Simulation summary

- ordered Ge0.75Si0.25 (P-6m2): DFT (LDA) (remark: doubtful: it includes the strain energy of another functional's geometry) energy of formation 0.03 eV per atom
- KSn2PCl6 (P4/mmm): DFT-PBEsol energy of formation -0.59 eV per atom
- ordered Mg0.75Zn0.25O (Pmmm), +3.38% shear strain between [001] and [100]: HSE06@PBE calculated smallest direct gap 5.086 eV
- TaMoCo6 (P-6m2), -0.75% biaxial strain in the (0001) plane: EAM (force field) volume 12.0 Å³ per atom
- ordered In0.8Ga0.2As0.2Sb0.8 (R-3m): DFT (r2SCAN) lattice constant a 4.169 Å, lattice constant c 52.30 Å, density 6.904 g/cm³, mean distance to the nearest neighbour 2.920 Å, shortest distance from Ga to its first shell of neighbours 2.879 Å, longest distance from Ga to its first shell of neighbours 2.879 Å
- cubic rubidium trifluorocadmate, +2.25% shear strain between [001] and [110]: PBE+SOC (remark: doubtful) hole mass (harmonic mean over directions) 1.047 m_e
- SiO2 (silicon(IV) oxide) (Imma), -0.8% biaxial strain in the (100) plane: DFT-PBE volume 18.9 Å³ per atom [measured: unstrained SiO2 (P3221): volume 12.54 Å³/atom (diffraction)]
- NbMoSe3Te (P3m1), -1% biaxial strain in the (0001) plane: r2SCAN+D3(BJ) density of states within about 0.2 eV of the Fermi level 0.570 states/eV per atom, energy relative to the unstrained cell 3.074 meV/atom, mean in-plane stress, positive in tension -1.962 GPa
- MnCoPt6 (Pmm2): MACE-MPA-0 (machine-learned potential) shear modulus (Hill average) 60.22 GPa, Young's modulus (Hill average) 165.0 GPa
- AgIn (P4/mmm), started as P4/mmm: PET-OMat-S (machine-learned potential) energy of formation 0.00 eV per atom
- CuNiCl4 (Cmmm), on the lattice of CuFeCl4: revPBE density of states within about 0.2 eV of the Fermi level 0.476 states/eV per atom, spin polarisation near the Fermi level 89.73 %, largest spin moment on one atom 1.223 μB
- AlMn (Pm-3m): RPBE (remark: not the ground state) energy of formation -0.15 eV per atom [measured: AlMn (phase not stated): formation enthalpy -43.4 kJ/mol]
- CaLu2ZrCu4 (R-3m), -0.75% uniaxial strain along [0001]: DFT-PBE lattice constant a 4.786 Å, lattice constant c 23.71 Å, density 7.790 g/cm³, mean distance to the nearest neighbour 2.818 Å, shortest distance from Zr to its first shell of neighbours 2.769 Å, longest distance from Zr to its first shell of neighbours 2.885 Å
- theta-aluminum(III) oxide, +3% biaxial strain in the (001) plane: rigid-ion Morse (force field) (remark: without LO-TO splitting) top optical phonon 904 cm⁻¹ [measured: unstrained Al2O3 (corundum, R-3c): highest zone-centre phonon 751 cm⁻¹ (ceramic, Raman backscattering)]
- LiHZnP2O7 (P-1): PBE+D3 (remark: doubtful: it includes the strain energy of another functional's geometry) energy of formation -1.99 eV per atom
- Cd (Fm-3m): PET-OMAD-S (machine-learned potential) elastic constant C11 88.28 GPa, elastic constant C12 46.18 GPa, elastic constant C44 -4.99 GPa
- Mn2Ir3Cu3 (P-4m2), at 15 GPa: DFT-PBE net moment 0.77 μB per atom
- BiCu2InO4 (P2/m): PBE+U calculated smallest direct gap 2.147 eV
- ordered Zr0.75Ti0.25N (P4/mmm), +0.75% biaxial strain in the (001) plane: DFT-PBE volume 11.7 Å³ per atom
- InGaO3 II: MACE-MPA-0 (machine-learned potential) energy of formation -1.88 eV per atom
- TiGeSi2N4O2 (P1), -1% uniaxial strain along [010]: DFT (LDA) (remark: doubtful) hole mass (harmonic mean over directions) 2.778 m_e
- Sr2MoTiO6 (P4/mmm): PET-OMat-S (machine-learned potential) lowest optical phonon at the zone centre (negative if imaginary) -70.23 cm⁻¹
- WMoSTe3 (P3m1), +2.4% uniaxial strain along [1-100]: rVV10 mean transverse strain -0.525 %
- ordered Cs0.5Na0.5I (P-3m1): DFT-PBE energy of formation -1.47 eV per atom